Task: estimate the r²SCAN result for ordered Ge0.25Si0.75 (#12) (at 1 GPa).
Answer: calculated E_gap 0.71 eV

Task: estimate the PET-OMat-S (machine-learned potential) result for NiPtCoFe (#47).
Answer: compression modulus 179 GPa

Q: What does HSE06 give for SnZnGe2O4 (#107)?
A: The calculated E_gap is 1.42 eV.

Q: What does mBJ give for TiHg2Se4 (#82)?
A: The calculated E_gap is 0.98 eV.

Q: What does PBEsol give for CdHgSSe (P3m1)?
A: The cell volume per atom is 26.9 Å3/atom.

Task: estimate the PBEsol result for Mg2Ca2OF6 (#59) (+1% biaxial strain in the (001) plane).
Answer: E_strain 0.830 meV atom⁻¹ and average of the two in-plane principal stresses (tension taken as positive) 1.533 GPa

Q: What does SevenNet-l3i5 (machine-learned potential) give for Ti2TaNbAl12 (Pmmm) (+2% uniaxial strain along [100], other dimensions held)?
A: The E_strain is 3.143 meV atom⁻¹ and the uniaxial stress σ (positive in tension) is 3.115 GPa.

Task: estimate the Stillinger-Weber (force field) result for ordered HgSe0.2Te0.8 (#8) (+1% biaxial strain in the (001) plane).
Answer: cell volume per atom 32.8 Å3/atom

Task: estimate the BLYP result for NiPdPt2Si4 (#6) (+1.2% shear strain between [100] and [010]).
Answer: near-Fermi-level density of states (DOS, window half-width ≈ 0.2 eV) 0.306 states/eV per atom, E_strain 0.350 meV atom⁻¹ and tangential stress 0.572 GPa

Task: estimate the PBE+D3 result for α-SnO (P4/nmm) (-2.4% biaxial strain in the (001) plane).
Answer: cell volume per atom 17.8 Å3/atom
Experiment gives unstrained SnO (P4/nmm) a volume of 18.13 Å³/atom (296 K, diffraction).

Q: What does PBEsol give for Pb5STe4 (I4/mmm) (remark: doubtful: the gap is so narrow that the bands may be inverted)?
A: The CBM effective mass is 0.16 m_0.

Task: estimate the MACE-MPA-0 (machine-learned potential) result for HfZrTiO6 (P3m1) (remark: without LO-TO splitting).
Answer: highest phonon wavenumber at q = 0 (without LO–TO splitting) 632 cm⁻¹

Task: estimate the MACE-MPA-0 (machine-learned potential) result for ordered Mg0.25Zn0.75O (#8).
Answer: softest optical mode frequency at q = 0 (negative if unstable) 100.2 cm⁻¹

Q: What does PBEsol give for CuKH3 (#140) (-2.4% uniaxial strain along [110]) (remark: doubtful: the cells may differ in a second way, such as a distortion that only some of them made, so their differences needn't come from the stated change; without LO-TO splitting)?
A: The highest phonon wavenumber at q = 0 (without LO–TO splitting) is 1510 cm⁻¹.

Task: estimate the PBE+D3(BJ) result for V3S4Se2 (#164) (+1.5% uniaxial strain along [11-20], other dimensions held).
Answer: near-EF spin polarization 1.26 %, largest atomic spin magnetic moment 0.485 Bohr magnetons, E_strain 1.397 meV atom⁻¹ and uniaxial stress σ (positive in tension) 2.227 GPa

Q: What does PBE give for ZnCdMgO3 (#156) (-1.5% uniaxial strain along [1-100]) (remark: without LO-TO splitting)?
A: The highest phonon wavenumber at q = 0 (without LO–TO splitting) is 512 cm⁻¹.

Task: estimate the PBE+D3 result for ordered In0.5Ga0.5Se0.5Te0.5 (#187).
Answer: cell volume per atom 30.8 Å3/atom

Q: What does AM05 give for WB4 (Immm)?
A: The calculated E_gap is 0.00 eV.

Task: estimate the vdW-DF-cx result for ordered W0.5Mo0.5O3 (#123).
Answer: E_form -2.09 eV per atom

Task: estimate the PET-OMAD-S (machine-learned potential) result for ordered InP0.25As0.75 (#215) (+1.6% uniaxial strain along [111]).
Answer: E_strain 1.965 meV atom⁻¹ and uniaxial stress σ (positive in tension) 1.428 GPa

Task: estimate the PBEsol result for ordered ZnS0.5Se0.25Te0.25 (#156) (P3m1 order with 30% unlike pairs).
Answer: energy relative to the P3m1 ordering with 20% unlike pairs 0.021 meV atom⁻¹

Q: What does HSE06 give for AlInNSb (#156)?
A: The calculated E_gap is 0.00 eV.

Q: What does LDA (VWN) give for h-boron nitride (+2% uniaxial strain along [11-20])?
A: The calculated E_gap is 3.31 eV.
As measured, unstrained BN (h-BN, P63/mmc) has a band gap of 6.1 eV.

Q: What does LDA give for Ru2MoTiN2 (#99)?
A: The cell length a is 2.950 Å, the c is 7.909 Å, the ρ_calc is 9.021 g/cc and the mean nearest-neighbour (NN) spacing is 1.989 Å.

Q: What does PBE+D3(BJ) give for MoTiS2Se2 (#156)?
A: The E_form is -0.97 eV per atom.

Q: What does MACE-MPA-0 (machine-learned potential) give for CrWVN3 (#156)?
A: The cell volume per atom is 9.0 Å3/atom.

Q: What does PBE+D3(BJ) give for GaCuBr4 (#10)?
A: The cell volume per atom is 24.7 Å3/atom.

Task: estimate the PBEsol result for Rh3La (#166) (at 3 GPa).
Answer: near-Fermi-level density of states (DOS, window half-width ≈ 0.4 eV) 0.926 states/eV per atom

Q: What does PBE+U give for Mn4Sn2O9F2 (C2/m)?
A: The largest atomic spin magnetic moment is 3.330 Bohr magnetons.

Task: estimate the PBEsol result for silver hydrogen fluoride (#166).
Answer: single-crystal elastic constant C33 71.82 GPa and single-crystal elastic constant C44 3.49 GPa

Q: What does PBEsol give for Sn3HfSe8 (#65) (at 1 GPa)?
A: The cell length a is 10.29 Å, the lattice parameter b is 11.17 Å, the c is 5.181 Å, the ρ_calc is 6.507 g/cc, the mean nearest-neighbour (NN) spacing is 2.774 Å and the minimum first-shell distance around Se is 2.611 Å.

Task: estimate the PBE result for Nb2Ba4O9 (#164).
Answer: E_form -2.90 eV per atom